DFT results

crystal  space group  case  method  remark  result  experiment
hafnium zirconate  I41/a  -  DFT-PBE  -  density 8.111 g/cm^3; average distance from each atom to its closest neighbor 2.065 Å; unit-cell parameter a 5.099 Å; c-axis lattice parameter 10.51 Å; d_min(Zr–any atom) 2.082 Å  -
Li9Ge4  P63/mmc  -  PET-OMAD-S (machine-learned potential)  -  volume per atom 15.2 Å^3/atom  Li9Ge4 (Cmcm): volume 16.61 Å³/atom (diffraction)
TiVSi4  F222  -1.2% equibiaxial strain in (100)  DFT-PBE  -  unit-cell parameter a 4.712 Å; lattice parameter b 8.028 Å; c-axis lattice parameter 8.360 Å; density 4.435 g/cm^3; average distance from each atom to its closest neighbor 2.482 Å; shortest Ti–X distance (X in the first shell) 2.497 Å  -
NiZnSn2  P-3m1  -  DFT-PBE  doubtful: it includes the strain energy of another functional's geometry  formation energy -0.13 eV atom⁻¹  -
GaAlN2  P3m1  -  DFT-r2SCAN  -  formation energy -1.18 eV atom⁻¹  -
Ti3HfCN3  R3m  +4.5% equibiaxial strain in (0001)  GFN1-xTB (tight binding)  -  strain energy 44.67 meV atom⁻¹; half-trace of the in-plane stress tensor (compression negative) 15.09 GPa  -
V2WMoS8  Pmm2  +1.5% equibiaxial strain in (010)  DFT (LDA)  -  volume per atom 16.8 Å^3/atom  -
orthorhombic La2TiO5  -  -1% equibiaxial strain in (001)  DFT-PBEsol  -  calculated bandgap energy 3.41 eV  -
GeZnO2  P-4m2  fixed CdZnO2 cell  DFT-PBE  doubtful  electronic DOS in a window of about ±0.2 eV centered on the Fermi energy 0.021 states/eV per atom  -
fluorite-type platinum dialuminide  -  -  DFT (LDA)  -  electronic DOS in a window of about ±0.2 eV centered on the Fermi energy 0.388 states/eV per atom; mean magnitude of the group velocity on the Fermi surface 9.995 10⁵ m/s; G_VRH 38.81 GPa; Young's modulus E in the Hill approximation 106.2 GPa; stiffness matrix element C11 178.7 GPa; stiffness matrix element C12 111.3 GPa  -
SnSi2O6  C222  -  HSE06@PBE  -  calculated direct gap Eg,dir 5.162 eV  -
cotunnite (plumbous chloride)  Pnma  -  DFT-PBEsol  -  maximum first-shell bond length around chlorine 3.058 Å  -
Hf2SSe3  P-3m1  +2% equibiaxial strain in (0001)  PBE+D3(BJ)  -  unit-cell parameter a 3.759 Å; c-axis lattice parameter 23.81 Å; density 7.136 g/cm^3; average distance from each atom to its closest neighbor 2.638 Å; shortest Hf–X distance (X in the first shell) 2.556 Å; maximum first-shell bond length around hafnium 2.690 Å  -
MgZn2N2  P-3m1  -  DFT-PBE  -  calculated bandgap energy 0.17 eV  -
Cs2NaCoF6  R-3m  +0.5% equibiaxial strain in (0001)  DFT-PBE  -  net magnetization 0.21 μB per atom  -
CoRuAl2  P4/mmm  -  DFT-r2SCAN  -  electronic DOS in a window of about ±0.2 eV centered on the Fermi energy 0.469 states/eV per atom; mean magnitude of the group velocity on the Fermi surface 4.564 10⁵ m/s  -
cubic zirconium(III) nitride  -  -  PET-OMAD-S (machine-learned potential)  -  formation energy -1.97 eV atom⁻¹  formation enthalpy -366 kJ/mol (cubic)
fluorite-type magnesium difluoride  -  external pressure of 16 GPa  DFT-PBE  -  volume per atom 9.2 Å^3/atom  MgF2 (P42/mnm) at ambient pressure: volume 10.88 Å³/atom (diffraction)
cubic calcium difluoride  -  -0.75% uniaxial deformation along [110]  PET-OMAD-S (machine-learned potential)  -  volume per atom 13.2 Å^3/atom  unstrained CaF2 (Fm-3m): volume 13.59 Å³/atom (298 K, diffraction)
Cd3ZnS2Se2  Pm  -  PET-OMat-S (machine-learned potential)  -  formation energy -0.64 eV atom⁻¹  -
InAg7O4  C2/m  +2.25% biaxial strain in the (001) plane  PET-OMAD-S (machine-learned potential)  -  volume per atom 17.4 Å^3/atom  -
Pb3ZrTi2O9  Cmm2  +1.2% uniaxial deformation along [010]  DFT-PBE  -  maximum first-shell bond length around oxygen 2.108 Å; average transverse strain -0.980 %  -
Ti2GeO6  C222  -  WC  -  calculated bandgap energy 3.72 eV  -
BeGeCTe  I212121  -  DFT-r2SCAN  -  maximum first-shell bond length around tellurium 2.593 Å  -
NbMoCo4  F-43m  +2% uniaxial deformation along [111]  DFT-PBEsol  -  unit-cell parameter a 6.602 Å; density 9.804 g/cm^3; average distance from each atom to its closest neighbor 2.447 Å; shortest Nb–X distance (X in the first shell) 2.711 Å; maximum first-shell bond length around niobium 2.864 Å; average transverse strain -0.535 %  -
TiNbAl2  Pmmm  fixed TiWAl2 cell  DFT (LDA)  -  calculated bandgap energy 0.00 eV  -
In5AlN6  R3  -  DFT-PBE  -  density 6.344 g/cm^3; average distance from each atom to its closest neighbor 2.059 Å; unit-cell parameter a 6.055 Å; c-axis lattice parameter 16.94 Å; mean bond length between the In site and its 4 nearest neighbours 2.177 Å  -
lutetium oxysulphide  P-3m1  -  AM05  -  volume per atom 14.7 Å^3/atom  -
LaAg2  P6/mmm  fixed LaCu2 cell  DFT-PBEsol  -  lowest optical phonon frequency at Γ (imaginary shown as negative) 17.35 cm^-1  -
InAl5P6  Cm  -  GFN1-xTB (tight binding)  -  G_VRH 33.30 GPa; Young's modulus E in the Hill approximation 86.03 GPa; Poisson's ratio (Voigt–Reuss–Hill average) 0.292; HV (empirical estimate) 5.028 GPa; longitudinal sound velocity vl (polycrystalline) 6.483 km s⁻¹; polycrystalline shear wave velocity 3.514 km s⁻¹  -
Hf2V3N5  R-3m  -0.8% equibiaxial strain in (0001)  SevenNet-l3i5 (machine-learned potential)  -  strain energy 1.225 meV atom⁻¹; half-trace of the in-plane stress tensor (compression negative) -2.471 GPa  -
CoAgNi  P3m1  -0.75% uniaxial deformation along [0001]  DFT-r2SCAN  doubtful  electronic DOS in a window of about ±0.4 eV centered on the Fermi energy 0.910 states/eV per atom; maximum spin magnetic moment on a single atom 1.963 μB  -